First-principles data

K2NaAlF6 (space group Fm-3m) was studied in PBEsol, where its volume equals 13.4 Å³ per atom. In the lab, it shows a volume of 13.36 Å³/atom (diffraction). trigonal ordered Mg$_{0.5}$Zn$_{0.5}$O (space group P3m1) ((0001) in-plane biaxial strain of -2.25%) was studied in rigid-ion Morse (force field), where its volume equals 11.7 Å³ per atom. monoclinic Cd$_{2}$Zn$_{6}$S$_{6}$TeSe (space group Pm) was studied in PBEsol, where its volume equals 22.0 Å³ per atom. Within PBE+U, rhombohedral Ca$_{3}$NiRhO$_{6}$ (space group R$\bar{3}$c) is found to have a volume of 12.2 Å³ per atom. Within PBE+D3(BJ), monoclinic BiSbSe$_{3}$ (space group P2/m) is found to have a volume of 27.2 Å³ per atom. Within PET-OMat-S (machine-learned potential), trigonal HfCrCN (space group P3m1) is found to have a volume of 10.2 Å³ per atom. fcc Pd was studied in r2SCAN+rVV10, where its volume equals 14.8 Å³ per atom. Experiment gives it a volume of 14.75 Å³/atom (diffraction). HfWZr2Si4 (space group Pm) (-2% uniaxial strain along [010]) was studied in PET-OMAD-S (machine-learned potential), where its volume equals 16.1 Å³ per atom. monoclinic W$_{4}$Mo$_{2}$Ir$_{3}$Ag$_{3}$ (space group Pm) ((001) in-plane biaxial strain of -3%) was studied in rSCAN, where its volume equals 14.9 Å³ per atom. Within rev-vdW-DF2, trigonal Pt$_{3}$SSe$_{5}$ (space group P3m1) is found to have a volume of 20.2 Å³ per atom. Within LDA, tetragonal SnMgO$_{2}$ (space group P4mm) is found to have a volume of 16.8 Å³ per atom. orthorhombic ordered Si$_{0.5}$Sn$_{0.5}$ (space group Pmma) ((001) in-plane biaxial strain of -0.8%) was studied in PBEsol, where its volume equals 26.4 Å³ per atom. Within PBE, orthorhombic ordered Ta$_{0.5}$Nb$_{0.5}$Sb (space group Imm2) is found to have a volume of 21.4 Å³ per atom. Within PBEsol, rhombohedral ordered InP$_{0.5}$As$_{0.5}$ (space group R3m) is found to have a volume of 26.6 Å³ per atom. Ir2CoNi5Si8 (space group Pm) (+1% uniaxial strain along [010]) was studied in MACE-MPA-0 (machine-learned potential), where its volume equals 12.7 Å³ per atom. monoclinic LuBiTa$_{2}$Se$_{8}$ (space group Cm) was studied in PBEsol, where its volume equals 27.5 Å³ per atom. Within SCAN, A15 Mo$_{3}$Ga is found to have a volume of 15.0 Å³ per atom. In the lab, Mo3Ga (Pm-3n) shows a volume of 15.05 Å³/atom (35 K, diffraction). monoclinic Co$_{2}$InSb (space group P2$_{1}$) was studied in PET-OMat-S (machine-learned potential), where its volume equals 16.5 Å³ per atom. Sr2HfTiO6 (space group P4/mmm) (at 8 GPa) was studied in PBE, where its volume equals 12.6 Å³ per atom. monoclinic ordered MgSe$_{0.75}$Te$_{0.25}$ (space group Cm) ((001) in-plane biaxial strain of -1.5%) was studied in PET-MAD-S 1.6 (machine-learned potential), where its volume equals 27.7 Å³ per atom. orthorhombic HfVW$_{2}$Si$_{4}$ (space group Pmm2) was studied in PET-OMat-S (machine-learned potential), where its volume equals 15.3 Å³ per atom. Mn6ZnSnC2 (space group P4/mmm) was studied in MACE-MPA-0 (machine-learned potential), where its volume equals 12.0 Å³ per atom. orthorhombic CuGaSeTe (space group I2$_{1}$2$_{1}$2$_{1}$) was studied in PET-OMat-S (machine-learned potential), where its volume equals 25.4 Å³ per atom. Within GFN1-xTB (tight binding), hexagonal Sn (space group P6$_{3}$/mmc) is found to have a volume of 34.5 Å³ per atom. When Sn (I41/amd) is measured, the volume is 27.05 Å³/atom (diffraction).